Simulation summary

orthorhombic Fe$_2$CoPdNi$_4$ intermetallic in Pmmm
functional: PBEsol
calculated density: 9.493 g cm⁻³
mean nearest-neighbor separation: 2.461 Å
unit cell dimension a: 3.537 Å
b: 3.590 Å
cell length c: 7.050 Å
Pd-site bond length averaged over the 12 nearest neighbours: 2.549 Å

orthorhombic hafnium titanium oxide HfTiO$_4$ in Pmmm, uniaxial strain ε = -1.2% along [100]
functional: r2SCAN
V/N: 11 Å³ per atom

triclinic calcium ruthenium manganese oxide Ca$_3$Ru$_2$MnO$_9$ in P1
functional: r2SCAN
maximum local spin moment: 4.170 μ_B

tetragonal Ta$_5$Si$_3$, ε$_{biax}$ = +1.6% in the (001) plane
functional: LDA
average DOS within approximately ±0.4 eV of the Fermi level: 0.388 states/eV per atom

LaRu3Si2 in P6/mmm, -1.6% biaxial strain in the (0001) plane
functional: PBE
V/N: 17 Å³ per atom
experiment: unstrained LaRu3Si2 (P63/m): volume 16.55 Å³/atom (diffraction)

51R-SiC in R3m
functional: MEAM (force field)
V/N: 10 Å³ per atom
experiment: volume 10.34 Å³/atom (51-layer polytype, diffraction)

monoclinic gallium aluminum oxide GaAlO$_3$ in Cm
functional: PBEsol
directionally averaged hole effective mass (harmonic mean): 3.362 m₀

trigonal CaH$_{12}$O$_6$Br$_2$ in P321, uniaxial strain ε = -1% along [0001]
functional: MACE-MPA-0 (machine-learned potential)
V/N: 11 Å³ per atom
experiment: unstrained CaH12O6Br2 (P321): volume 11.04 Å³/atom (diffraction)

orthorhombic cobalt platinum silicide Co$_3$PtSi$_8$ in Cmmm
functional: SevenNet-l3i5 (machine-learned potential)
remark: without LO-TO splitting
highest-frequency Γ mode without LO–TO splitting: 373 cm^-1

Ga3AlP2As2 in Fmm2
functional: PET-OMat-S (machine-learned potential)
energy relative to the Pmm2 ordering: 0.424 meV per atom

tetragonal lanthanum zinc titanium oxide La$_2$ZnTi$_3$O$_{10}$ in I$\bar{4}$m2
functional: SevenNet-l3i5 (machine-learned potential)
V/N: 13 Å³ per atom

trigonal lanthanum aluminum germanide LaAl$_2$Ge$_2$ in P$\bar{3}$m1, ε$_{biax}$ = -0.75% in the (0001) plane
functional: PBEsol
lattice strain perpendicular to the (0001) planes: 0.669 %

tetragonal zirconium titanium nitride ZrTi$_2$N$_3$ in I4/mmm
functional: r2SCAN
V/N: 10 Å³ per atom

Nb3CN2 in C2/m
functional: PBE
average DOS within approximately ±0.4 eV of the Fermi level: 0.435 states/eV per atom

monoclinic lithium manganese iron oxide Li$_2$MnFeO$_4$ in P2, ε$_{biax}$ = -1% in the (001) plane
functional: PBE
maximum local spin moment: 3.512 μ_B
total energy per atom referenced to zero strain: 1.182 meV per atom
⟨σ$_∥$⟩ (tension positive): -2.104 GPa

Ge3Zn5O8 in Pm
functional: PBEsol
remark: doubtful
directionally averaged hole effective mass (harmonic mean): 1.608 m₀